[HISS] HfTi2SiC4 (space group P3m1), (11-20) surface plane, 8.4 Å slab: VBM depth below vacuum = 4.39 eV
[r²SCAN] Zn13Fe2S6Se9 (space group P1), near configuration (remark: doubtful: the cell isn't fully relaxed): total spin magnetic moment of the cell = 8 μB, maximum atom-resolved spin moment = 3.426 μB, pair interaction energy (negative = attractive) = 0.023 eV
[GGA-PBEsol] ordered Hf0.5Zr0.5NbSn (space group I4mm), (100) surface plane, 6.0 Å slab: surface energy γ = 2.11 J m-2
[GGA-PBEsol] ZrAuGa, (11-20)-cut slab, thickness ≈ 9 Å: work function Φ = 4.56 eV
[HSE] Fr6Ga8Sn (space group Cm), large pair separation: computed ε(lowest unoccupied) − ε(highest occupied) = 0.000 eV
[GGA-PBEsol] SrLa2RuO6 (space group R-3), neutral Sr antisite on the La site, 30 atoms/cell: total spin magnetic moment of the cell = 7 μB, maximum atom-resolved spin moment = 1.505 μB
[HSE] Ba4Bi2O (space group P21/m), neutral missing Ba atom (site 2 of 3), 28 atoms/cell (remark: doubtful: the cell, or its vacuum, may be too small for this result): computed max. energy gap near EF = 1.133 eV, computed ε(lowest unoccupied) − ε(highest occupied) = 1.133 eV
[r2SCAN+rVV10] Mg3Ni2In2 (space group R-3m), (10-11) surface, 11.5 Å film (remark: doubtful: the cells may differ in a second way, such as a distortion that only some of them made, so their differences needn't come from the stated change): work function Φ = 3.55 eV
[SevenNet-0 (machine-learned potential)] K2AgNiBr6 (space group R-3) (remark: without LO-TO splitting): ω_max(Γ) = 187 1/cm
[r²SCAN] La2Ir4ZnGe3 (space group P-4m2), neutral Ge-on-Ir antisite (site 1 of 3), 30-atom cell: mean radial displacement of the defect's first coordination shell (positive outward) = 0.070 Å, largest displacement magnitude among host-lattice atoms = 0.072 Å
[r²SCAN] SrGeTeO6 (space group P312), (11-20) surface plane, 5.1 Å slab: computed band-gap energy = 2.63 eV
[HSE06+D3] NbSe2Br2 (space group C2/m), sheet, 2 layers: energy of cleavage = 0.20 J m-2
[BEEF-vdW] Tl2Hg3Se4 (space group C2/c): computed max. energy gap near EF = 1.242 eV, computed ε(lowest unoccupied) − ε(highest occupied) = 1.242 eV [experiment: optical gap = 1.57 eV (at an unstated temperature)]
[HSE] PtNi4Cu4 (space group I4/mmm), (100) surface plane, 3.8 Å slab (remark: doubtful: it includes the strain energy of another functional's geometry): surface energy γ = 1.16 J m-2
[r²SCAN] ordered PbS0.25Se0.25Te0.5 (space group R-3m), neutral missing Se atom, 32 atoms/cell: mean radial displacement of the defect's first coordination shell (positive outward) = -0.077 Å, largest displacement magnitude among host-lattice atoms = 0.097 Å
[r2SCAN+D4] mercury sulfide (space group P42/mnm), neutral missing S atom, supercell of 32 atoms, under mercury-rich conditions (remark: doubtful: it includes the strain energy of another functional's geometry): ΔEf = 0.95 eV
[r2SCAN+rVV10] NiCu2Al (space group I4/mmm): DOS within ~0.4 eV of EF = 0.416 states/eV per atom
[r²SCAN] Sc2RuSn, (110) film, about 9 Å thick (on the ordered crystal's own axes), with Fe for the outermost Ru: magnetic moment per atom = 0.21 μB per atom
[SG4] CaAg4Al8Si (space group P4mm), neutral Si antisite on the Ag site (site 2 of 4), 28-site supercell, all Δμ = 0 relative to the elemental phases: ΔEf = 0.11 eV
[rVV10] TaWS4 (space group Pmma): bulk modulus = 58 GPa
[GGA-PBEsol] Zr2AsN (space group P4/mmm), (110) surface plane, 5.0 Å slab: computed band-gap energy = 0.00 eV
[GGA-PBEsol] ordered In0.5Ga0.5As0.25Sb0.75 (space group Amm2), neutral In antisite on the As site, 32-site supercell, all Δμ = 0 relative to the elemental phases: ΔEf = 1.22 eV
[r2SCAN+SOC] Hf2WGa3 (space group R-3m): DOS within ~0.4 eV of EF = 0.469 states/eV per atom
[HSE] V12AuSi3 (space group Pmmm), Mn replacing vanadium (site 4 of 5), site fraction 1/24: DOS within ~0.4 eV of EF = 0.755 states/eV per atom